DFT results

r2SCAN predicts that Ba2RhVO6 (space group Fm-3m) has a volume of 12.5 Å³ per atom.

PBEsol predicts that Ca2MgNP (space group P4/mmm) has a volume of 18.3 Å³ per atom.

WC predicts that zincblende magnesium selenide has a volume of 26.7 Å³ per atom.

r2SCAN gives chalcopyrite copper indium telluride a volume of 30.3 Å³ per atom. Experimentally, it has a volume of 29.33 Å³/atom (diffraction).

HSE06 gives AlB2PAs2 (space group Imm2) (uniaxial strain ε = +1.2% along [010]) a volume of 15.8 Å³ per atom.

PBEsol gives VAu4 (space group I4/mmm) ((001) plane strained biaxially by -1.5%) a volume of 16.1 Å³ per atom.

r2SCAN predicts that Ta4AuC2S (space group P-6m2) has a volume of 14.2 Å³ per atom.

r2SCAN+D3(BJ)-ATM gives GaAlNAs (space group P3m1) (at 3 GPa) a volume of 15.9 Å³ per atom.

HSE06 gives TaW5 (space group Cmmm) (at 6 GPa) a volume of 15.8 Å³ per atom.

PET-MAD-S 1.6 (machine-learned potential) predicts that TiWB (space group Cmcm) has a volume of 12.3 Å³ per atom.

MACE-MPA-0+D3(BJ) (machine-learned potential) predicts that BaLaNO (space group Cm) has a volume of 19.5 Å³ per atom.

PET-OMat-S (machine-learned potential) predicts that K3Rh3Te5Se (space group Cm) has a volume of 27.9 Å³ per atom.

PET-OMat-S (machine-learned potential) gives Mn2FeIn (space group F-43m) (remark: not the ground state) a volume of 14.2 Å³ per atom.

PET-OMat-S (machine-learned potential) predicts that ordered Ga0.5Al0.5N (space group P-4m2) ((001) plane strained biaxially by -0.8%) has a volume of 11.1 Å³ per atom.

SevenNet-0 (machine-learned potential) predicts that ordered ScGa0.5Al0.5 (space group Pmma) (remark: doubtful: it relaxed to a cell whose proportions differ from the given one's by over 8%) has a volume of 19.2 Å³ per atom.

r2SCAN predicts that ordered In0.8Ga0.2P0.2Sb0.8 (space group R3m) has a volume of 32.2 Å³ per atom.